Computed values

PBEsol run on SnSiSSe3, 2D sheet, +1.2% in-plane biaxial strain finished: energy difference ΔE with respect to the unstrained lattice = 3.139 meV atom⁻¹, average in-plane stress σ_2D (+ tensile, − compressive) = 1.177 N/m
PBEsol run on anti-K2NiF4-type Sr4Sb2O finished: lowest ω_opt(Γ) (< 0 if imaginary) = -39.22 cm^-1
PBE run on Cs2PbGeI6 [No. 123], external pressure of 1.5 GPa finished: a = 6.081 Å, cell length c = 12.08 Å, density = 4.858 g/cm3, average nearest-neighbor distance ⟨d_NN⟩ = 3.232 Å, d_min(Ge–first shell) = 2.899 Å, distance from germanium to the furthest atom in its first coordination sphere = 3.040 Å
PBEsol run on ordered Si0.5Ge0.5 [No. 12] finished: volume per atom = 21.3 A^3/atom
HSE06 run on La2CoTiO6 [No. 225] (remark: not the ground state) finished: largest atomic spin magnetic moment = 2.644 μB; vs observed: La2CoTiO6 (P21/c): ordered moment 2.88 μB (for Co, 1.5 K, neutron powder diffraction)
PBE run on MgCo2O4 (magnesium cobaltite) [No. 59] finished: average electron effective mass = 1.06 m₀
PBE run on CuZnSn2O6 [No. 146], external pressure of 4 GPa finished: volume per atom = 11.5 A^3/atom
PBE run on Sr2ZrTiO6 [No. 87], external pressure of 8 GPa finished: a = 5.583 Å, cell length c = 8.059 Å, density = 5.424 g/cm3, average nearest-neighbor distance ⟨d_NN⟩ = 2.091 Å, d_min(O–first shell) = 1.954 Å, distance from oxygen to the furthest atom in its first coordination sphere = 2.067 Å
PBEsol run on ordered Mg0.6Zn0.4O [No. 166] finished: a = 3.000 Å, cell length c = 36.53 Å, density = 4.962 g/cm3, average nearest-neighbor distance ⟨d_NN⟩ = 2.109 Å
PBEsol run on ordered RuSi0.25Ge0.75 [No. 146], fixed Co4SiGe3 cell finished: average nearest-neighbor distance ⟨d_NN⟩ = 2.342 Å, ⟨d_NN⟩ (Ru site, 13-fold coordination) = 2.588 Å
vdW-DF-cx run on VSSe [No. 156] finished: N(E) within ~0.4 eV of E_F = 0.534 states/eV per atom, spin polarisation of the electronic states near the Fermi level = -13.99 %, largest atomic spin magnetic moment = 0.793 μB
rev-vdW-DF2 run on GeInGa3Te7 [No. 156] (remark: doubtful: it includes the strain energy of another functional's geometry) finished: ΔE_f = -0.16 eV per atom